Calculated properties

compound; space group; case; theory; atomic volume [Å³/atom]; expt.
2H-silicon carbide; P63mc; B4-type starting model; GFN1-xTB (tight binding); 11.3; volume = 10.34 Å³/atom (diffraction)
monoclinic Bi3Fe2Pd2SbZr4; C2; -; r²SCAN+rVV10; 20.7; -
BaCd2AgZn; I4mm; -; r²SCAN+D3(BJ)+SOC; 24.9; -
tetragonal KO6SrTi2; P4/mmm; -; optB88-vdW+U; 12.4; -
cubic FeGa2Mn; Fm-3m; -; PET-OMat-S (machine-learned potential); 12.8; -
orthorhombic sulphur dioxide; Aea2; -; rVV10; 16.8; volume = 18.45 Å³/atom (143 K, diffraction)
rhombohedral ordered Cd0.4Zn0.6S0.4Te0.6; R3m; at 0.5 gigapascals; HSE06; 27.3; -
VGe; P213; -; HSE06; 14.0; -
HfRhCuSi2; F222; -; PBEsol; 14.3; -
orthorhombic ordered YSi0.5Ge1.5; C2221; -; PBEsol; 20.5; -
trigonal P2SrZn2; P-3m1; at 12 gigapascals; PET-MAD-S 1.6 (machine-learned potential); 17.9; -
rhombohedral CuEuIrZn; R3m; -; PBEsol; 19.1; -